Simulation summary

Mg$_2$Pb$_3$Se$_5$ in I4/mmm, +0.8% uniaxial strain parallel to [100] | GGA-PBE | m$_e$* 0.21 mₑ
Br$_3$Ru in P6$_3$/mcm, biaxial ε$_∥$ = +1.2%, (0001) plane | optB88-vdW | density of states within about 0.2 eV of the Fermi energy 0.742 states/eV per atom
O$_5$Ta$_2$ in Pmmn, -0.75% uniaxial strain parallel to [010] | GGA-PBE | calculated VBM–CBM gap 2.44 eV; vs measured: unstrained O5Ta2 (phase not stated): band gap 4.0 eV (approximate)
ErSc in P$\bar{6}$m2 | GGA-PBEsol | formation energy 0.05 eV atom⁻¹
Mn$_3$O$_6$Te in R$\bar{3}$ | GGA-PBEsol (remark: not the ground state) | volume 12.0 Å^3/atom; vs measured: volume 12.11 Å³/atom (293 K, diffraction)
Li3Fe3TiO8 in R-3m | PBE+U | unit-cell parameter a 5.972 angstrom | length of lattice vector c 14.74 angstrom
Al$_2$LaO$_6$Y in P$\bar{3}$m1 | SevenNet-0 (machine-learned potential) | second-order elastic constant C$_{44}$ 106.6 GPa | Poisson's ratio (Hill) 0.355 | longitudinal sound speed in the polycrystalline material 6.803 km/s | transverse wave speed c$_T$ in a polycrystalline solid 3.228 km/s | θ$_D$ from the mean sound velocity 460.7 K
In$_2$SSe in P3m1 | GW (G0W0@PBE) | calculated VBM–CBM gap 1.05 eV
BaF$_4$Fe in Cmc2$_1$, alternating spin-up and spin-down (001) planes | PBE+rVV10L+U | magnetic moment per atom 0.00 μ_B/atom
Ca$_3$Ru$_2$ in P4$_1$32 | SevenNet-l3i5 (machine-learned potential) | formation energy 0.32 eV atom⁻¹
PtSnTe$_4$ in P$\bar{3}$m1 | DFT-LDA | wavenumber of the lowest-lying optical phonon at the Brillouin zone centre (negative if imaginary) 39.29 1/cm
Cd$_2$SSe in R3m | PBEsol+U | m$_e$* 0.07 mₑ
BaO$_3$Re in P6$_3$mc, biaxial ε$_∥$ = +2%, (0001) plane | GGA-PBEsol | lattice strain Δd/d$_0$ of the (0001) planes -0.125 %
Au$_3$In$_4$Sn$_2$ in P$\bar{3}$m1 | PET-OMat-S (machine-learned potential) | volume 25.2 Å^3/atom
Ce$_3$O$_8$Zr in C2/m, under biaxial strain of +1.5% in the (100) plane, other dimensions fixed | GGA-PBEsol (remark: doubtful) | m$_h$* (harmonic average over directions) 1.784 mₑ
BeCdClN in P3m1 | PET-OMAD-S (machine-learned potential) | volume 17.2 Å^3/atom
Ag$_2$NiSn in P4/nmm, biaxial ε$_∥$ = +2%, (110) plane | vdW-DF2 | density of states within about 0.2 eV of the Fermi energy 0.477 states/eV per atom
P$_2$Pd in C2/c, biaxial ε$_∥$ = +0.5%, (001) plane | GGA-PBEsol (remark: without LO-TO splitting) | highest optical phonon frequency at Γ 456 1/cm
CrMo$_2$N$_4$Ta in P$\bar{6}$m2, -2.25% strain along the [11$\bar{2}$0] axis, no transverse cell relaxation | PET-OMat-S (machine-learned potential) | energy relative to the unstrained structure 8.968 meV per atom | uniaxial stress (tension positive) -13.27 GPa
As$_2$Ga$_4$PSb in P$\bar{4}$2m | GFN1-xTB (tight binding) | second-order elastic constant C$_{44}$ 36.32 GPa | Poisson's ratio (Hill) 0.294 | calculated Vickers hardness (empirical relation) 4.299 GPa | longitudinal sound speed in the polycrystalline material 4.476 km/s | transverse wave speed c$_T$ in a polycrystalline solid 2.419 km/s | θ$_D$ from the mean sound velocity 275.6 K
O$_9$Ta$_2$Te$_2$ in Fdd2, at the lattice parameters of Te$_2$V$_2$O$_9$ | GGA-PBEsol | m$_h$* (harmonic average over directions) 1.395 mₑ
N$_4$Nb$_2$TaTi in P4/mmm | GGA-PBEsol | unit-cell parameter a 3.073 angstrom | length of lattice vector c 8.650 angstrom | volumetric mass density 9.566 g/cm^3 | average nearest-neighbor distance 2.134 angstrom | minimum first-shell distance around N 2.112 angstrom | longest N–neighbour distance in the first coordination sphere 2.213 angstrom
Ge$_2$SnTe$_3$ in P$\bar{3}$m1, +3% uniaxial strain parallel to [11$\bar{2}$0] | GGA-PBEsol | energy relative to the unstrained structure 5.544 meV per atom | uniaxial stress (tension positive) 2.154 GPa
MgS$_2$SeZn$_2$ in P3m1, biaxial ε$_∥$ = -1.5%, (0001) plane | vdW-DF-C09 | volume 21.6 Å^3/atom